Formula, Space group, Case, measured, Functional, Result
HfPdSi, Pnma, -, volume = 16.05 Å³/atom (diffraction), HSE06, volume 16.1 Å³ per atom
Co2Cu5 (11-20), No. 166, 6.2 Å thick layer, -, PBEsol, net moment 0.48 μB per atom